Calculated properties

HSE06+D3(BJ) gives germanium phosphide (GeP) (R3̄m) (remark: doubtful) a calculated E_g^dir of 1.595 eV. In experiments on GeP (C2/m), the band gap is 0.9 eV. DFT-HSE06 gives Sr₂Bi₂O₅ (P2₁/m) a calculated largest gap near E_F of 3.210 eV and a calculated occupied-unoccupied gap of 3.210 eV. DFT-HSE06 predicts that a neutral Sn vacancy (VSn) (site 1 of 3) in Pb₂Sn₃HgS₆ (P1) (pure-element reservoirs, 36-atom supercell) (remark: doubtful: it includes the strain energy of another functional's geometry) has a formation enthalpy of -0.01 eV. r2SCAN+rVV10 predicts that La₂Fe₂Al₂C (010) (C2/m) (t_film = 6.3 Å) has a vacuum work function of 3.75 eV. r2SCAN+rVV10 gives Ni substituting for Zn in RhZnSn (F-43m) (1 in 8) a density of electronic states g(E) within roughly 0.4 eV on either side of the Fermi level of 0.497 states/eV per atom. OFR2 gives BaCuAs (I4₁md) (remark: doubtful: the gap is so narrow that the bands may be crossed or inverted) a calculated bandgap energy of 0.11 eV. DFT-r2SCAN predicts that CoGa₂Al₆ (P31m) has a density of electronic states g(E) within roughly 0.4 eV on either side of the Fermi level of 0.269 states/eV per atom. DFT-HSE06 gives a neutral Mg interstitial (Mgᵢ) in Sr₂MgAg₃Bi₄ (P4̄m2) (pure-element reservoirs, 30-atom supercell) (remark: doubtful: it includes the strain energy of another functional's geometry) a formation enthalpy of 2.44 eV. DFT-PBEsol gives NbTe4 (C2/c) a lattice parameter along the a axis of 9.212 angstrom, a b of 9.215 angstrom and a unit-cell edge length c of 6.784 angstrom. DFT-HSE06 gives a neutral S vacancy (site 2 of 7) in Mo3ReS7Te (Pm) (24-atom cell) (remark: doubtful: the cells may be in different spin or electronic states, so their differences needn't come from the stated change) a density of electronic states g(E) within roughly 0.4 eV on either side of the Fermi level of 0.206 states/eV per atom, a near-E_F spin polarization of 17.45 %, a cell spin magnetic moment of 1.106 μB and a largest atomic spin magnetic moment of 0.371 μB. DFT-HSE06 predicts that ScV₂ (110) (I4/mmm) (t_film = 9.0 Å) has a calculated bandgap energy of 0.00 eV. DFT (LDA) predicts that InGa₂AlO₆ (001) (C2/c) (t_film = 5.2 Å) (remark: doubtful: it includes the strain energy of another functional's geometry) has an E_surf of 1.41 J/m².